Calculated properties

* ZnAl2O4 [Cmcm]: DFT-HSE06 volume per atom 8.6 Å3/atom; vs observed: ZnAl2O4 (Fd-3m): volume 9.44 Å³/atom (diffraction)
* Ba1 F1 Ni1 P1 [P4/nmm]: DFT-r2SCAN volume per atom 18.7 Å3/atom
* Bi2 Pt1 Zr6 [P6̄2m]: DFT-HSE06 volume per atom 22.5 Å3/atom
* Hg2Zn4S5Se [R3m], +2% biaxial strain in the (0001) plane: DFT-HSE06 volume per atom 23.0 Å3/atom
* Cs2NaZnF6 [Fm-3m]: PET-MAD-S 1.6 (machine-learned potential) volume per atom 16.4 Å3/atom
* Cl2 Hg1 Tl2 [I4/mmm]: OFR2 volume per atom 34.2 Å3/atom
* ordered YSb₀.₂As₀.₈ [Immm]: MS-PBEl volume per atom 25.9 Å3/atom
* Ti3NbCN3 [P4mm]: DFT-HSE06 volume per atom 9.8 Å3/atom
* Cu1 In3 P2 S2 [P4̄m2]: DFT-HSE06 volume per atom 23.6 Å3/atom
* Cu2 Ga1 La1 Ti1 [I4̄m2]: DFT-PBEsol volume per atom 18.0 Å3/atom
* AcInTe2 [P21/m]: DFT (LDA) volume per atom 31.8 Å3/atom
* BeS (beryllium monosulfide) [P4₂/mnm]: DFT-r2SCAN volume per atom 15.1 Å3/atom
* Y2Fe2Ga [Immm]: DFT-PBEsol volume per atom 17.9 Å3/atom
* ordered Si₀.₁Ge₀.₉ [I4̄m2], +1.6% uniaxial strain along [110]: DFT (LDA) volume per atom 21.8 Å3/atom
* Cu4 In1 Sc1 [F4̄3m]: DFT-r2SCAN volume per atom 14.4 Å3/atom
* cotunnite-type plumbous bromide: DFT-r2SCAN volume per atom 31.5 Å3/atom; vs observed: volume 30.34 Å³/atom (diffraction)
* SnO₂ (tin(IV) oxide) [P3̄m1]: r2SCAN+D3(BJ) volume per atom 13.3 Å3/atom; vs observed: SnO2 (P42/mnm): volume 11.91 Å³/atom (diffraction)
* Al5 Ge3 Sr2 [P4̄m2]: GAM (remark: doubtful: it relaxed to a cell whose proportions differ from the given one's by over 8%) volume per atom 21.4 Å3/atom
* Ba1 Ga1 [R3̄m], -3% uniaxial strain along [11-20]: HISS volume per atom 38.6 Å3/atom
* Pt3 V1 [Pm3̄m], +1% uniaxial strain along [111]: LAK volume per atom 15.5 Å3/atom; vs observed: unstrained Pt3 V1 (Pm-3m): volume 14.49 Å³/atom (diffraction)
* ordered CdS₀.₂₅Se₀.₅Te₀.₂₅ [R3m]: DFT (LDA) volume per atom 27.3 Å3/atom
* Cl1 Cs2 I3 Zn1 [Immm]: DFT-PBEsol volume per atom 39.1 Å3/atom
* ordered Ga₀.₂Al₀.₈N [I4/m], +1% uniaxial strain along [001]: PET-OMAD-S (machine-learned potential) volume per atom 8.6 Å3/atom
* Lu1 N1 Ni1 Si1 [P4/nmm]: DFT-r2SCAN volume per atom 12.9 Å3/atom
* C15 NbCo₂, +3% biaxial strain in the (001) plane: BLYP volume per atom 13.7 Å3/atom; vs observed: unstrained NbCo2 (Fd-3m): volume 12.95 Å³/atom (diffraction)
* B2 O6 Pt1 Sr1 [R3̄], +2% biaxial strain in the (11-20) plane: DFT-r2SCAN volume per atom 11.8 Å3/atom
* LiScPb2O6 [R3]: MACE-MPA-0 (machine-learned potential) volume per atom 13.1 Å3/atom
* H2 S2 Sr1 [P3̄m1]: vdW-DF3-opt2 volume per atom 21.4 Å3/atom
* InGa5B2As8 [R3m]: MACE-MPA-0 (machine-learned potential) volume per atom 22.1 Å3/atom
* HgSn2ZnTe4 [C2/m]: DFT-PBEsol volume per atom 27.6 Å3/atom
* Ag2 Au1 Hf3 Zn6 [Immm]: SOGGA volume per atom 15.8 Å3/atom
* ordered Cd₀.₅Zn₀.₅Te [R3m]: TM volume per atom 31.0 Å3/atom